DFT results

r2SCAN+DMFT at 600 K, paramagnetic predicts that α-Cr2O3 (double counting: following, kelvin: 600) has a paramagnet's gap by DMFT of 2.5 eV, a paramagnet's largest lasting local moment along one axis by DMFT of 2.89 μB and a largest instantaneous local moment along one axis by DMFT of 3.03 μB. Experimentally, Cr2O3 (R-3c) has a band gap of 3.4 eV.
r2SCAN+DMFT at 600 K with a fixed double counting, paramagnetic predicts that V6IrSi (Pm-3) (double counting: fixed, kelvin: 600) has a paramagnet's gap by DMFT of 0.0 eV, a mass enhancement by DMFT of 1.20, an electronic heat capacity coefficient γ by DMFT, per formula unit of 22.8 mJ/(mol K²), a paramagnet's largest lasting local moment along one axis by DMFT of 0.15 μB and a largest instantaneous local moment along one axis by DMFT of 1.82 μB.
r2SCAN+DMFT at 600 K, paramagnetic gives Ti2O3 (Pbcn) (double counting: following, kelvin: 600) a paramagnet's gap by DMFT of 0.0 eV, a paramagnet's largest lasting local moment along one axis by DMFT of 0.64 μB and a largest instantaneous local moment along one axis by DMFT of 1.32 μB. As measured, Ti2O3 (corundum, R-3c) has a band gap of 0.1 eV (approximate, low-temperature insulating phase).
r2SCAN+DMFT at 600 K, paramagnetic predicts that MgFeAlO4 (Imma) (double counting: following, kelvin: 600) has a paramagnet's gap by DMFT of 4.5 eV, a paramagnet's largest lasting local moment along one axis by DMFT of 4.71 μB and a largest instantaneous local moment along one axis by DMFT of 4.74 μB.
r2SCAN+DMFT at 600 K, paramagnetic predicts that Nb4O3N (Pm-3m) (double counting: following, kelvin: 600) has a paramagnet's gap by DMFT of 0.0 eV, a mass enhancement by DMFT of 1.22 and a paramagnet's largest lasting local moment along one axis by DMFT of 0.22 μB.
r2SCAN+DMFT at 600 K, paramagnetic predicts that VO (Pmmn) (double counting: following, kelvin: 600) has a paramagnet's gap by DMFT of 2.5 eV, a paramagnet's largest lasting local moment along one axis by DMFT of 2.86 μB and a largest instantaneous local moment along one axis by DMFT of 2.94 μB.